Simulation summary

MACE-MPA-0 (machine-learned potential) run on tetragonal Al4RhRu3 (No. 123) finished: V/N = 13.6 A^3/atom
WC run on CsK3V4N8 (P-4m2) finished: V/N = 17.5 A^3/atom
rev-vdW-DF2 run on monoclinic SnTl2F2Br3Cl (No. 8) finished: V/N = 27.0 A^3/atom
PBEsol run on hexagonal ZnCo3 (No. 187) finished: V/N = 10.9 A^3/atom
r²SCAN run on monoclinic Ag4Pt4ScY3 (No. 8) finished: V/N = 19.8 A^3/atom
HSEsol run on rhombohedral W5Al2 (No. 166) finished: V/N = 15.3 A^3/atom
HSE06 run on tetragonal Ba2SO (No. 115) finished: V/N = 33.1 A^3/atom
r²SCAN run on orthorhombic Ni3Co4Ru (No. 25) (remark: doubtful) finished: V/N = 11.1 A^3/atom
PET-OMat-S (machine-learned potential) run on monoclinic Eu2CN2Cl2 (No. 12) finished: V/N = 20.9 A^3/atom; vs lab value: volume = 20.79 Å³/atom (diffraction)
PBEsol run on cubic Po3Se (No. 229) finished: V/N = 32.3 A^3/atom
PBEsol run on cubic Co4V4Si3Ge (No. 215) finished: V/N = 13.0 A^3/atom
r²SCAN run on tetragonal PdRhBaSb2 (No. 129) finished: V/N = 23.8 A^3/atom